First-principles data

When α-WO3 (#129) is calculated with PET-MAD-S 1.6 (machine-learned potential) (remark: without LO-TO splitting), the highest-frequency Γ mode without LO–TO splitting is 1019 cm-1.
We ran SCAN on trigonal Sn3C3Si2 (#156) and found that its mean density of states in a window of roughly ±0.2 eV centred on EF is 0.199 states/eV per atom.
Measurements on unstrained WN (P-6m2) find a volume of 10.23 Å³/atom (diffraction). When δ-WN (P-6m2) (-0.8% biaxial strain in the (0001) plane) is calculated with SevenNet-l3i5 (machine-learned potential), the average volume per atom is 10.3 Å3/atom.
We ran r2SCAN+rVV10 on trigonal titanium sulfide TiS2 (#164) (-2.4% biaxial strain parallel to (0001)) and found that its mean density of states in a window of roughly ±0.2 eV centred on EF is 0.101 states/eV per atom, its ΔE vs. the undeformed cell is 13.83 meV atom⁻¹ and its mean in-plane stress σ∥ (positive = tensile) is -4.570 GPa.
We ran SevenNet-0 (machine-learned potential) on orthorhombic SnGe2SiO8 (#71) ([001] axis strained uniaxially by +4.5%) and found that its average volume per atom is 10.4 Å3/atom.
We ran revPBE on V2InC (P63/mmc) and found that its mean density of states in a window of roughly ±0.2 eV centred on EF is 0.667 states/eV per atom.
When cubic CsSb2Se6 (#227) is calculated with GGA-PBE, the average volume per atom is 34.9 Å3/atom.
We ran GGA-PBE on monoclinic ordered Sn0.25Ge0.375Si0.375 (#6) (remark: without LO-TO splitting) and found that its highest-frequency Γ mode without LO–TO splitting is 394 cm-1.
When orthorhombic ordered InP0.6As0.4 (#44) is calculated with r²SCAN, the CBM effective mass is 0.04 m₀.
We ran SevenNet-l3i5 (machine-learned potential) on tetragonal barium titanium zirconium oxide Ba2TiZrO6 (#123) and found that its formation energy from the elements is -3.15 eV per atom.
When trigonal GeSb4Te7 (-1.2% biaxial strain parallel to (0001)) is calculated with rVV10, the lowest zone-center optical phonon frequency (negative if imaginary) is 14.63 cm-1.
When trigonal calcium cadmium arsenide CaCd2As2 (#164) is calculated with PET-OMAD-S (machine-learned potential), the lowest zone-center optical phonon frequency (negative if imaginary) is 64.95 cm-1.